- orthorhombic SrZrGaSb (space group Amm2, orthorhombic), uniaxially strained by +1% along [100]: PBE volume 27.5 Å³ per atom
- rutile TaO2 (space group P42/mnm), +1% biaxial strain in the (001) plane, other dimensions held: PBE DOS within ~0.2 eV of E_F 0.403 states/eV per atom, total energy per atom referenced to zero strain 4.060 meV atom⁻¹, average in-plane stress (tensile positive) 5.702 GPa
- B2 rhodium aluminide: r2SCAN (remark: without LO-TO splitting) top zone-centre optical mode 291 cm-1
- monoclinic Ta3VO8 (space group P2/m, monoclinic), (001) biaxial strain, ε_∥ = +2%, ε_⊥ = 0: PBE mean nearest-neighbour distance 2.004 Å, minimum first-shell distance around Ta 1.908 Å, longest center-to-vertex distance in the Ta coordination polyhedron 2.192 Å
- SnTiO4 (space group Cmmm): rigid-ion Morse (force field) volume 11.2 Å³ per atom
- tetragonal Pb2SnTiO6 (space group P4/mmm, tetragonal): BLYP calculated minimum direct band gap 1.488 eV
- HfSi3C3Sn (space group R3m): rev-vdW-DF2 formation energy from the elements -0.01 eV/atom
- monoclinic GeSi2O6 (space group C2, monoclinic), uniaxially strained by +1% along [001]: rigid-ion Morse (force field) total energy per atom referenced to zero strain 0.329 meV atom⁻¹, uniaxial stress σ (positive in tension) 0.761 GPa
- cubic Laves phase HfZn2: LDA DOS within ~0.2 eV of E_F 1.150 states/eV per atom
- Al3P2Sb (space group P3m1): HSE06 calculated minimum direct band gap 1.295 eV
- monoclinic Na2Cr2Al2O7 (space group Cc, monoclinic): PBE+U magnetization M 0.46 μ_B/atom
- B2 IrAl (space group Pm-3m), at 6 GPa: vdW-DF-C09 (remark: doubtful) DOS within ~0.2 eV of E_F 0.262 states/eV per atom, avg. Fermi velocity v_F 4.653 10⁵ m/s
- trigonal HfTeSe (space group P-3m1, trigonal): PBE+D3(BJ) volume 26.3 Å³ per atom
- monoclinic B6N3AsP2 (space group Cm, monoclinic), (001) biaxial strain, ε_∥ = +3%, ε_⊥ = 0: PBEsol DOS within ~0.4 eV of E_F 0.036 states/eV per atom, total energy per atom referenced to zero strain 27.96 meV atom⁻¹, average in-plane stress (tensile positive) 15.75 GPa
- Hf2TiN3 (space group P-3m1): r2SCAN calculated E_gap 0.00 eV
- trigonal zirconium ditelluride (space group P-3m1, trigonal): r2SCAN+rVV10 DOS within ~0.2 eV of E_F 0.209 states/eV per atom, avg. Fermi velocity v_F 3.977 10⁵ m/s
- rock-salt cadmium sulphide (space group Fm-3m, cubic), orthorhombic Pmmn starting cell: LDA (remark: doubtful: it includes the strain energy of another functional's geometry) E − E_ZB 69.11 meV atom⁻¹
- tetragonal W2PtGe5 (space group P4/mmm, tetragonal): PET-OMat-S (machine-learned potential) (remark: without LO-TO splitting) top zone-centre optical mode 169 cm-1
- cubic TiGe (space group F-43m, cubic): PBEsol formation energy from the elements 0.48 eV/atom
- trigonal ordered Ga0.75Al0.25As (space group P3m1, trigonal), uniaxially strained by +1.5% along [0001]: MACE-MPA-0+D3(BJ) (machine-learned potential) total energy per atom referenced to zero strain 2.235 meV atom⁻¹, uniaxial stress σ (positive in tension) 2.060 GPa
- Ta5W2C7 (space group R-3m), +2.25% biaxial strain in the (0001) plane, other dimensions held: r2SCAN mean nearest-neighbour distance 2.236 Å, minimum first-shell distance around W 2.189 Å, longest center-to-vertex distance in the W coordination polyhedron 2.266 Å
- rutile titanium dioxide, biaxial ε_∥ = -0.5%, (001) plane: PBE calculated E_gap 1.88 eV; vs measured: unstrained TiO2 (rutile, P42/mnm): band gap = 3.0 eV (bulk)
- AgInSeS (space group I212121): PBE0@PBE calculated E_gap 1.84 eV
- rhombohedral magnesium metasilicate (space group R3m, rhombohedral): rev-vdW-DF2 volume 11.2 Å³ per atom; vs measured: MgSiO3 (Pbca): volume = 10.39 Å³/atom (diffraction)